With DFT-r2SCAN, we obtain for W₄Cu (I4/m) a ρ_ab (phonon-limited, 300 K) of 40.33 uOhm cm, a phonon resistivity ρ_ph parallel to c at T = 300 K of 24.68 uOhm cm, a dimensionless electron–phonon coupling λ_el-ph of 0.773 and an electron mean free path at 300 K of 3.389 nm. Calculations on Hf₃PtSe₈ (P-3m1) with rVV10 yield a formation energy per atom of -1.0 eV per atom. With DFT-HSE06, we obtain for TiNbMoGa (P4mm) a Debye characteristic temperature from elastic data of 441.4 K. Calculations on BaIr₂BP (I4mm) with DFT-HSE06 (remark: without LO-TO splitting) yield a highest-frequency Γ mode without LO–TO splitting of 524 cm⁻¹. With DFT-PBEsol, we obtain for SrLuO4 (Cm) a Hill-averaged shear modulus G_H of 25.64 GPa, a Young's modulus E in the Hill approximation of 70.31 GPa, a Poisson's ratio (Voigt–Reuss–Hill average) of 0.371, a longitudinal sound speed in the polycrystalline material of 4.390 km/s, a polycrystalline transverse sound velocity of 1.988 km/s and a Debye characteristic temperature from elastic data of 277.4 K. With rSCAN, we obtain for Mo₂WB₆ (R-3m) a D(E) averaged from about 0.2 eV below to about 0.2 eV above E_F of 0.338 states/eV per atom. With PET-MAD-S 1.6 (machine-learned potential), we obtain for Zr3N2 (R-3m) (-1.2% uniaxial strain along [1-100]) a lowest zone-centre optic mode frequency (negative when imaginary) of 102.1 cm⁻¹. With HISS, we obtain for Pt5SnSi (P4/mmm) a calculated electronic band gap of 0.0 eV. Calculations on Cu₂Hg₂In₂TeS₅ (P1) with MACE-MPA-0 (machine-learned potential) yield a polycrystalline transverse sound velocity of 1.748 km/s and a Debye characteristic temperature from elastic data of 199.7 K. With DFT-r2SCAN, we obtain for Sc₂TiGaC (P4/mmm) a formation energy per atom of -0.8 eV per atom. With DFT-r2SCAN, we obtain for Zn₃As₂O₈ (P-1) an average volume per atom of 12 Å^3/atom. In experiments on Zn3As2O8 (P21/c), the volume is 11.87 Å³/atom (diffraction). Calculations on CaAuAgGe₂ (I-4m2) with PET-OMat-S (machine-learned potential) yield a bulk elastic modulus of 68 GPa.